Computed values

Crystal; Method; Cell volume per atom [Å^3/atom]; measured
rutile-type zinc(II) fluoride; optB88-vdW; 12; volume = 11.55 Å³/atom (diffraction)